DFT results

rhombohedral Bi [R-3m], -1% biaxial strain in the (10-10) plane | TASK | density of states within about 0.2 eV of the Fermi level: 0.036 states/eV per atom
Gd2CN2O2 [P-3m1], (0001) in-plane biaxial strain of +1.5% | r2SCAN | volume: 14.8 Å³/atom
TiZrPtS6 [P3m1], at 1 gigapascals | r2SCAN+D3(BJ) | change in volume: -2.576 %
Ni3AgCu2Au2 [R3m] | MACE-MPA-0 (machine-learned potential) | elastic constant C11: 218.5 GPa | elastic constant C12: 118.4 GPa | elastic constant C13: 83.47 GPa | elastic constant C33: 243.3 GPa | elastic constant C44: 12.43 GPa
CaCu2Ga [R-3m] | PET-OMAD-S (machine-learned potential) | shear modulus (Hill average): 29.32 GPa | Young's modulus (Hill average): 75.27 GPa | elastic constant C11: 153.5 GPa | elastic constant C12: 56.68 GPa | elastic constant C13: 18.96 GPa | elastic constant C33: 74.21 GPa
BeCu2GeS4 [Ama2] | B3PW91 | median energy of the optical transitions: 6.963 eV
Rb2NaTa3O9 [P-3m1] | PBEsol | formation energy: -2.69 eV/atom
K2UF6 [P-62m] | LDA+U (remark: doubtful) | lowest optical phonon at the zone centre (negative if imaginary): 76.48 cm⁻¹
IrNiPd4 [Amm2], +1.5% biaxial strain in the (001) plane | PBEsol | lattice constant a: 4.510 Å | lattice constant b: 2.740 Å | lattice constant c: 13.72 Å | density: 13.25 g/cm³ | mean distance to the nearest neighbour: 2.640 Å | shortest distance from Ir to its first shell of neighbours: 2.669 Å
Sr2MnO3 [C2/c], -2% biaxial strain in the (001) plane | r2SCAN (remark: not the ground state) | volume: 15.3 Å³/atom
CsCdBiBr6 [P-31c] | HSE06 | density: 4.061 g/cm³ | mean distance to the nearest neighbour: 2.907 Å | lattice constant a: 7.370 Å | lattice constant c: 16.23 Å | mean distance from the Cd site to its 6 nearest neighbours: 2.802 Å
W2CoPtNi2 [P4mm] | PBEsol | density: 15.88 g/cm³ | mean distance to the nearest neighbour: 2.602 Å | lattice constant a: 2.656 Å | lattice constant c: 10.95 Å | mean distance from the W site to its 12 nearest neighbours: 2.628 Å
Ga3AlNP3 [Amm2] | SevenNet-0 (machine-learned potential) | bulk modulus: 78 GPa
Ag3Au3In2 [C2] | PBEsol | volume: 17.8 Å³/atom
Sr2Ti2Sb2OF2 [I4/mmm], (001) in-plane biaxial strain of +0.75% | PBEsol | density of states within about 0.2 eV of the Fermi level: 0.400 states/eV per atom | energy relative to the unstrained cell: 1.099 meV/atom | mean in-plane stress, positive in tension: 1.169 GPa
BaCuAs [I41md] | MACE-MPA-0 (machine-learned potential) | volume: 25.7 Å³/atom
V2Al [Cmcm] | r2SCAN | refractive index at 589 nm: 3.386 | refractive index at 193 nm: 1.710 | extinction coefficient at 193 nm: 2.095
MgTaAu6 [P4/mmm], +2.4% biaxial strain in the (100) plane | PET-MAD-S 1.6 (machine-learned potential) | volume: 17.9 Å³/atom
Rh2AgCu3 [P4/mmm] | r2SCAN+rVV10 | volume: 13.1 Å³/atom
LiIn5S4Se4 [P-42m], +2% uniaxial strain along [110] | GW (G₀W₀@HSE06) | computed band gap: 2.43 eV
BaMoO4 [I41/amd] | HSE06 | volume: 19.1 Å³/atom; vs experimental value: BaMoO4 (I41/a): volume 16.67 Å³/atom (298 K, diffraction)
AuPt5 [C2/m], at 16 gigapascals | EAM (force field) | volume: 14.6 Å³/atom
Au2InSb [P4/mmm] | PBEsol+D3(BJ) | volume: 21.6 Å³/atom
AgZnCdTlS4 [C2] | HSE06 | lattice constant a: 8.202 Å | lattice constant b: 11.44 Å | lattice constant c: 5.801 Å | density: 5.333 g/cm³ | mean distance to the nearest neighbour: 2.433 Å
Ti5Mo4Ir [P4/mmm] | r2SCAN-L | density of states within about 0.2 eV of the Fermi level: 1.349 states/eV per atom
CaNiCl6 [R-3] | PET-OMAD-S (machine-learned potential) | volume: 22.1 Å³/atom
Mo5Ge3 [I4/mcm], under uniaxial strain of +1.5% in the [001] direction | r2SCAN | density of states within about 0.4 eV of the Fermi level: 0.655 states/eV per atom | energy relative to the unstrained cell: 3.102 meV/atom | uniaxial stress, positive in tension: 4.279 GPa
Ba2SrBr6 [P-62m] | PBEsol | elastic constant C13: 23.67 GPa | elastic constant C33: 45.95 GPa | elastic constant C44: 17.68 GPa | Poisson's ratio (Hill average): 0.310 | longitudinal speed of sound in a polycrystal: 3.271 km/s | transverse speed of sound in a polycrystal: 1.716 km/s
Pd5Pt [P-62m], keeping the Pd5Ni lattice | HSE06 | density of states within about 0.2 eV of the Fermi level: 1.413 states/eV per atom
TlSe-type TlInS2 | HSE06@PBE | computed band gap: 1.42 eV; vs experimental value: TlInS2 (monoclinic layered, C2/c): band gap 2.23 eV (300 K, optical measurements)
Ga2STe2 [R-3m] | HSE06 | computed band gap: 0.00 eV
Fe6PtPdNi2 [P4mm] | HSE06 | formation energy: -0.26 eV/atom